Benchmark for MnPtF6 (R-3)

### Lattice constant a
| source | value | notes |
|---|---|---|
| DFT-HSE06 | 5.315 Å | calculated |
| expt. | 5.09 Å | - |

### Lattice constant c
| source | value | notes |
|---|---|---|
| DFT-HSE06 | 14 Å | calculated |
| expt. | 14.23 Å | - |

### Density
| source | value | notes |
|---|---|---|
| r²SCAN+rVV10 | 5.98 g/cm³ | calculated |
| r²SCAN+U+rVV10 | 5.96 g/cm³ | calculated |
| r²SCAN+U | 5.71 g/cm³ | calculated |
| DFT-PBE | 5.16 g/cm³ | calculated |
| DFT-HSE06 | 5.29 g/cm³ | calculated |
| DFT-r2SCAN | 5.7 g/cm³ | calculated |
| expt. | 5.64 g/cm³ | LiSbF6 type, powder |